Simulation summary

compound & space group & experiment & method & result \\
\hline
KBiP2S6 & Pc & KBiP2S6 (P21): volume = 24.25 Å³/atom (293 K, diffraction) & r²SCAN+rVV10 & mean atomic volume 23.9 Å3/atom \\
ferric fluoride & Cmmm & - & r²SCAN+U & calculated band gap 4.05 eV \\
PtHf2MoO6 & Cmmm & - & r2SCAN meta-GGA & enthalpy of formation -2.30 eV atom⁻¹ \\
LaPdAs & I4_1md & - & r2SCAN meta-GGA & mean atomic volume 22.8 Å3/atom \\
SrAlGeH & P3m1 & - & r²SCANh & enthalpy of formation -0.62 eV atom⁻¹ \\
LiFe2O3 & P-1 & - & r²SCAN+U & mean atomic volume 9.5 Å3/atom \\
LaGdIr6B4 & P6/mmm & - & r2SCAN meta-GGA & bulk modulus B 249 GPa \\
BaMg2Cd2Te5 & P-4m2 & - & DFT (PBEsol) & mean atomic volume 34.1 Å3/atom \\
copper cadmium germanium sulfide & Cmc2_1 & - & r2SCAN meta-GGA & net spin moment 0.00 Bohr magnetons per atom \\
Tc2As3 & P-1 & - & r2SCAN meta-GGA & net spin moment 0.00 Bohr magnetons per atom \\
MoSb2O6 & Fmm2 & - & HSE06 hybrid DFT & calculated direct gap E_g^dir 3.14 eV \\
Ni2InSbO6 & R3 & - & HSE06 hybrid DFT & decrease in HSE06 E_g on switching to the FM configuration 0.38 eV; E_g (HSE06, FM) 2.57 eV \\
Cr3Si2O7 & P-3m1 & - & r²SCAN+U & ρ 3.06 g/cm^3; decomposition energy (negative if stable) 156 meV/atom \\
Li2CaH4 & Cm & - & r2SCAN meta-GGA & net spin moment 0.00 Bohr magnetons per atom \\
Ba2MgB6O12 & R-3 & - & r2SCAN meta-GGA & ρ 3.84 g/cm^3; decomposition energy (negative if stable) -4 meV/atom; atomization energy per atom 6.53 eV atom⁻¹ \\
cubic caesium manganese chloride & - & CsMnCl3 (CsMnCl3 I (rhombohedral, 9-layer), R-3m): density = 3.49 g/cm³ (X-ray density) & r²SCAN+U+rVV10 & ρ 3.70 g/cm^3; decomposition energy (negative if stable) -18 meV/atom \\
K2TlH3S3 & R3 & - & r2SCAN meta-GGA & ρ 3.05 g/cm^3; decomposition energy (negative if stable) 12 meV/atom; atomization energy per atom 2.88 eV atom⁻¹ \\
Ba2ScOsO6 & P4/mmm & - & r2SCAN meta-GGA & maximum local moment m_max 1.13 μ_B; volume magnetization μ_0M 0.00 T; ferromagnetic stabilization energy relative to the lowest competing magnetic order -163 meV per magnetic atom \\
orthorhombic dimanganese boride & Fddd & - & DFT (PBE) & net spin moment 0.00 Bohr magnetons per atom \\
NaBa2Fe3O7 & R3 & - & the learned potential PET-OMATPES, at its own relaxed structure and not DFT's & volume V after geometry optimisation with a machine-learned force field 16.24 Å3/atom; MLIP formation energy (MLIP-relaxed structures) -2.043 eV atom⁻¹; ΔE_MLIP vs. competing phases (all phases MLIP-relaxed) 54 meV/atom \\
Ta5W2Os2 & C2/m & - & DFT (PBE) & ρ 18.17 g/cm^3; decomposition energy (negative if stable) 22 meV/atom; atomization energy per atom 8.51 eV atom⁻¹; DOS at the Fermi level 0.40 per eV per atom \\
ZnBe3ReN5 & Cc & - & r²SCAN+rVV10 & calculated band gap 1.79 eV \\
Zr6NiTe2 & P-62m & - & DFT (PBE) & ρ 7.44 g/cm^3; decomposition energy (negative if stable) -44 meV/atom; atomization energy per atom 5.79 eV atom⁻¹; DOS at the Fermi level 0.56 per eV per atom \\
CsLuBiF7 & Cmcm & - & HSE06 hybrid DFT & calculated direct gap E_g^dir 6.78 eV; calculated E_g^SOC 5.58 eV; ρ 5.82 g/cm^3; decomposition energy (negative if stable) 4 meV/atom \\